Simulation summary

When dolomite CaMgC2O6 (R-3, No. 148) is calculated with RPBE, the cell volume per atom is 11.6 Å3/atom. Experiment gives it a volume of 10.67 Å³/atom (297 K, diffraction).
We ran vdW-DF2 on monoclinic ThC2 and found that its cell volume per atom is 16.9 Å3/atom. As measured, ThC2 (C2/c) has a volume of 14.69 Å³/atom (diffraction).
When Pb2RbCl5 (P2_1/c, No. 14) is calculated with DFT (PBEsol), the cell volume per atom is 27.6 Å3/atom.
When paramelaconite (Cu4O3) is calculated with r2SCAN0, the cell volume per atom is 11.7 Å3/atom. When it is measured, the volume is 12.09 Å³/atom (diffraction).
We ran optB86b-vdW on LaB6 (Pm-3m, No. 221) and found that its cell volume per atom is 10.2 Å3/atom. In experiments on LaB6 (Pm-3m), the volume is 10.26 Å³/atom (diffraction).
When OsO2 (P4_2/mnm, No. 136) is calculated with vdW-DF3-opt2, the cell volume per atom is 10.7 Å3/atom. Experiment gives OsO2 (P42/mnm) a volume of 10.75 Å³/atom (diffraction).
We ran r2SCAN+D4 on PbCu2O2 (C2/c) and found that its cell volume per atom is 14.8 Å3/atom. Measurements on it find a volume of 15.08 Å³/atom (diffraction).
We ran DFT (PBE) on rutile TiO2 (P42/mnm) and found that its cell volume per atom is 10.6 Å3/atom. As measured, it has a volume of 10.41 Å³/atom (diffraction).
We ran HSE06+D3 on Fe3Al2Si4 (Cmcm) and found that its cell volume per atom is 11.6 Å3/atom. In the lab, Fe3Al2Si4 (Cmcm) shows a volume of 12.81 Å³/atom (293 K, diffraction).
When D0a Ni3Nb is calculated with r2SCAN-L, the cell volume per atom is 12.2 Å3/atom. Measurements on it find a volume of 12.32 Å³/atom (diffraction).
When Ca2AlTaO6 (P21/c) is calculated with r2SCANh, the cell volume per atom is 11.0 Å3/atom.
We ran DFT (PBE) on Ni3B (Pnma, No. 62) and found that its cell volume per atom is 9.5 Å3/atom. Experimentally, it has a volume of 9.48 Å³/atom (293 K, diffraction).